Calculated properties

Cu3Au-type SnNi3 (+1.6% strain along [001], no Poisson relaxation) was studied in HISS, where its lowest optical phonon at the zone centre (negative if imaginary) equals 139.6 cm⁻¹.
Within LDA, cubic rhenium(VI) oxide is found to have a volume of 13.2 Å³ per atom. When it is measured, the volume is 13.02 Å³/atom (diffraction).